First-principles data

AgBiSeS (Pmn21) was studied in a switching path (energies and Berry phases in r2SCAN+D4), where its ideal switching field equals 1.4 MV/cm.

NaLiCl2 (Pmc21) was studied in r2SCAN+rVV10, where its calculated band gap equals 5.7 eV.

ZnIBr (I212121) was studied in r2SCAN+rVV10, where its density equals 4.59 g/cm³, its energy above competing phases equals 7 meV/atom and its cohesive energy equals 2.37 eV/atom.

Pt3AuZn4 (I4/mmm) was studied in DFT-r2SCAN, where its formation energy equals -0.5 eV/atom.

Tl4NbMoS4 (Pm) was studied in rev-vdW-DF2, where its magnetic moment equals 0.0 μB/atom.

ScNb3O6 (P6322) was studied in DFT-r2SCAN (remark: without LO-TO splitting), where its highest zone-center phonon equals 708 cm-1.

γ-calcium orthogermanate was studied in derived from HSE06 and from r2SCAN's bands fitted to HSE06's (with spin-orbit coupling), where its calculated band gap with spin-orbit coupling equals 5.46 eV.

Within DFT-r2SCAN, BSeS (Aea2) is found to have a static dielectric constant of 10.

RaSbO3 (Fm-3m) was studied in DFT-HSE06, where its calculated least direct gap equals 2.71 eV.

SrZrV2O8 (C2/m) was studied in r2SCAN+rVV10, where its magnetic moment equals 0.0 μB/atom.

Within r2SCAN+rVV10, TlScS2 (P63/mmc) is found to have a volume of 23 Å³/atom.

LiAuBi (F-43m) was studied in DFT-r2SCAN, where its width of the clear window above the lowest plasmon equals 0.01 eV, its width of the hyperbolic range of photon energy equals 0.00 eV, its chroma C* equals 17, its lightness L* equals 71, its redness a* equals 2 and its yellowness b* equals 17.

Within DFT-r2SCAN, CaTa2H6 (I4/mmm) is found to have a density of 8.55 g/cm³, a cohesive energy of 3.87 eV/atom and a states at Fermi level of 0.175 per eV per atom.

half-Heusler NbRuSb (temperature: 300) was studied in DFT-PBEsol, where its share of the heat-carrying phonons' scattering that is by four-phonon collisions at 300 K by the Boltzmann equation in PBEsol equals 3 %, its free path beyond which half of the heat is carried at 300 K by the Boltzmann equation in PBEsol equals 69.2 nm and its rise in the lattice thermal conductivity in PBEsol at 300 K with one isotope of each element equals 2.8 %.

Within DFT-r2SCAN, CsCdSb (P63/mmc) (temperature: 300) is found to have a lattice thermal conductivity in its best direction at 300 K by the Boltzmann equation in r2SCAN of 1.43 W/(m K), a lattice thermal conductivity in its worst direction at 300 K by the Boltzmann equation in r2SCAN of 0.65 W/(m K), a ratio of the best direction's lattice thermal conductivity to the worst's at 300 K by the Boltzmann equation in r2SCAN of 2.19, a mean lattice thermal conductivity with one isotope of each element at 300 K by the Boltzmann equation in r2SCAN of 1.18 W/(m K), a mean width of the phonons, as a share of their frequency, at 300 K by the Boltzmann equation in r2SCAN of 2.9 % and a share of the lattice thermal conductivity that is tunnelling between modes at 300 K by the Boltzmann equation in r2SCAN of 3 %.

Within DFT-HSE06, Pm3AgSnS7 (P63) (remark: 4f levels left out) is found to have a calculated band gap of 2.9 eV.

FrUNbO6 (P41) was studied in DFT-r2SCAN, where its formation energy equals -3.0 eV/atom.

Within DFT-r2SCAN, Li2HfH4 (R-3m) is found to have a magnetic moment of 0.0 μB/atom.

Within r2SCAN+rVV10, Cs2MgH4 (Pnma) is found to have a formation energy of -0.3 eV/atom.

Within DFT-HSE06, Tl2Ti4O9 (C2/m) is found to have a calculated band gap of 4.0 eV.

Within DFT-HSE06, Bi2Ga2Te5 (P-3m1) is found to have a calculated least direct gap of 0.77 eV.

UBe16C9 (R-3m) was studied in DFT-r2SCAN (remark: the magnetic order is undecided), where its largest atomic moment equals 0.94 μB, its magnetisation equals 0.00 T, its size of the spin polarisation at Fermi level equals 0.0 % and its lead of parallel spins over the best other order equals -23 meV per magnetic atom.

tetragonal dimolybdenum boride (I4/mcm) was studied in a learned potential, where its height above the crystal of the lowest other structure that a search finds, as a learned potential alone relaxes both equals -3 meV per atom.

Au3Cd5 (I4/mcm) was studied in DFT-r2SCAN, where its volume equals 20 Å³/atom. Experimentally, it has a volume of 19.25 Å³/atom (diffraction).